Computed values

Task: estimate the DFT (PBEsol) result for YRhAuCu (Pmmm) (at the lattice parameters of YRhAuAg).
Answer: electron-phonon coupling constant λ 0.100 and electrons' mean free path at 300 K 38.89 nm

Q: What does PET-MAD-S 1.6 (machine-learned potential) give for Lu2CS (P6_3/mmc) (remark: without LO-TO splitting)?
A: The highest zone-center phonon frequency is 534 cm-1.

Task: estimate the HSEsol result for Ca4CuZn (P4/mmm).
Answer: computed band gap 0.00 eV

Task: estimate the MS-B86bl result for PtIn (R-3m).
Answer: computed band gap 0.00 eV

Q: What does SOGGA give for yttrium niobate (P2/c)?
A: The mean electron effective mass is 1.85 m_e.

Task: estimate the PET-OMAD-S (machine-learned potential) result for NbW5Mo2 (I4/mmm).
Answer: volume 15.8 Å³/atom

Q: What does HSE06 hybrid DFT give for K2LiAlH6 (Fm-3m)?
A: The computed smallest direct gap is 4.041 eV.

Task: estimate the PET-OMAD-S (machine-learned potential) result for Sr2AgAu3Al6 (P-6m2).
Answer: transverse speed of sound in a polycrystal 2.435 km/s and elastic Debye temperature 299.7 K

Q: What does r2SCAN meta-GGA give for SrPtBi2 (Cmmm)?
A: The elastic Debye temperature is 142.6 K.
Experiment gives SrPtBi2 (orthorhombic LuNiSn2-type, Pnma) a Debye temperature of 173 K (ceramic, calorimetric, low-temperature heat capacity).

Task: estimate the HSE06 hybrid DFT result for BaLaCoO4 (I4mm) (remark: doubtful: it relaxed to a cell whose proportions differ from the given one's by over 8%).
Answer: volume 13.9 Å³/atom

Task: estimate the MACE-MPA-0 (machine-learned potential) result for Mn3W3Si2 (R32).
Answer: transverse speed of sound in a polycrystal 3.053 km/s and elastic Debye temperature 429.1 K

Task: estimate the r2SCAN meta-GGA result for LaYO4 (P1) (biaxially strained by +4.5% in the (010) plane).
Answer: longest distance from Y to its first shell of neighbours 2.505 Å and strain normal to the (010) plane -3.368 %

Task: estimate the B3LYP result for Al3GaP2Bi2 (C2).
Answer: computed band gap 1.77 eV

Q: What does DFT (PBEsol) give for Ca2Zn3 (P-3m1)?
A: The formation energy is -0.16 eV/atom.

Q: What does SevenNet-l3i5 (machine-learned potential) give for tetragonal BaZn2As2?
A: The formation energy is -0.67 eV/atom.

Task: estimate the MACE-MPA-0 (machine-learned potential) result for Ca3Zn (P-6m2).
Answer: shear modulus (Hill average) 7.08 GPa, Young's modulus (Hill average) 18.94 GPa, elastic constant C11 26.70 GPa, elastic constant C12 18.85 GPa, elastic constant C13 11.84 GPa and elastic constant C33 37.23 GPa

Q: What does DFT (PBEsol) give for Fr2Na2TeSe (Imma)?
A: The longitudinal speed of sound in a polycrystal is 2.328 km/s, the transverse speed of sound in a polycrystal is 1.256 km/s and the elastic Debye temperature is 125.3 K.

Q: What does optB86b-vdW give for Fr2AsOCl3F2 (Cm) (remark: doubtful: it includes the strain energy of another functional's geometry)?
A: The energy of mixing from Fr2AsOF5 and Fr2AsOCl5 in the I4mm structure is 17.09 meV/atom.

Task: estimate the HSEsol result for ScSnSbTe4 (R3m) ([0001] axis strained uniaxially by -1%).
Answer: computed smallest direct gap 0.655 eV

Q: What does DFT (PBEsol) give for Nb4ZnGeC2 (P-6m2) (remark: without LO-TO splitting)?
A: The highest zone-center phonon frequency is 652 cm-1.

Q: What does HSE06 hybrid DFT give for CaGaIn5 (P4/mmm)?
A: The density of states within about 0.2 eV of the Fermi level is 0.361 states/eV per atom.

Q: What does rVV10 give for TiClI3 (P6_3mc)?
A: The lowest optical phonon at the zone centre (negative if imaginary) is 10.93 cm⁻¹.

Task: estimate the HSE06 hybrid DFT result for ordered Ta0.6Nb0.4 (R-3m).
Answer: density of states within about 0.2 eV of the Fermi level 0.980 states/eV per atom

Q: What does DFT (PBEsol) give for HfMoSn2S8 (C2/m)?
A: The elastic Debye temperature is 258.1 K.